Simulation summary

According to r2SCANh, Ga16Ge8SeS7 [I-4] has a computed band-gap energy of 1.65 eV.
According to HSE06, Gd15LuBi16O48 [R3] has a computed band-gap energy of 3.87 eV.
According to HSE06, Ho3GaO6 [Cmc2_1] (remark: 4f levels left out) has a computed band-gap energy of 5.33 eV.
According to HSE06, PbCu2O2 [C2/c] has a computed band-gap energy of 1.59 eV. Experimentally, it has a band gap of 1.7 eV (powder, optical measurement).
At the r2SCAN level, SrInP [Pnma] shows a computed band-gap energy of 0.00 eV.
At the HSE06 level, Sb2Se2S [Pnma] shows a computed band-gap energy of 1.58 eV. In the lab, Sb2Se2S (alloy, Pnma) shows a band gap of 1.25 eV (nanostructure, optical absorption).
According to r2SCAN, LaMg3Al8 [P3m1] has a computed band-gap energy of 0.00 eV.
According to HSE06, Cs2ZrO3 [Cmcm] has a computed band-gap energy of 5.42 eV.
According to r2SCAN, SrIr2Ga3 [P6/mmm] has a computed band-gap energy of 0.00 eV.
At the HSE06 level, Sn6SiO8 [P2_1] shows a computed band-gap energy of 2.63 eV.
According to DD-r2SCANH with spin-orbit coupling, BaGe2O5 [Cmce] has a computed band-gap energy of 5.24 eV.
According to HSE06, C2HCl5 [P2_1/c] has a computed band-gap energy of 6.18 eV.
According to HSE06, Y36W5SeO72 [P-1] has a computed band-gap energy of 4.46 eV.
At the r2SCAN level, SmCoGa5 [P4/mmm] (remark: 4f levels left out) shows a computed band-gap energy of 0.00 eV.
According to HSE06, K2Gd2Sb2Se9 [C2/m] has a computed band-gap energy of 1.53 eV.
At the r2SCAN level, La2FeGaO6 [P2_1/c] shows a computed band-gap energy of 1.73 eV.